Simulation summary

1. demicheleite-(Cl) (BiSCl): HSE06+D3 calculated energy gap 2.5 eV [experiment: band gap = 1.89 eV (experimental value quoted from Springer Materials)]
2. Mg1 Mn1 Te3 V1 (P-6m2): r²SCAN+rVV10 max. atomic moment 4.43 μB, saturation magnetic polarisation Js 0.00 T, magnetic energy difference ΔE = E_other − EFM (lowest-energy other order) -123 meV per magnetic atom
3. KCoVO4·H2O (Pmn2_1): r²SCAN+U ΔEf -1.8 eV/atom
4. Al2 Ca1 O6 Th1 (I-42m): DFT (r2SCAN) ΔEf -3.6 eV/atom
5. Bi2 Ge2 Te5 (P3m1): r²SCAN+rVV10 D_calc 7.10 g cm⁻³, energy of cohesion 3.01 eV/atom [experiment: Bi2 Ge2 Te5 (trigonal, P-3m1): density = 7.244 g/cm³ (from X-ray cell)]
6. F2 Hg1 (P4/nmm): vdW-DF-cx net magnetization 0.0 Bohr magnetons per atom
7. Tl2NiMnBr6 (P4/mbm): r²SCAN+U+rVV10 mean atomic volume 27 Å^3/atom
8. Nb2 Os3 Y1 (P4/mmm): DFT (r2SCAN) net magnetization 0.0 Bohr magnetons per atom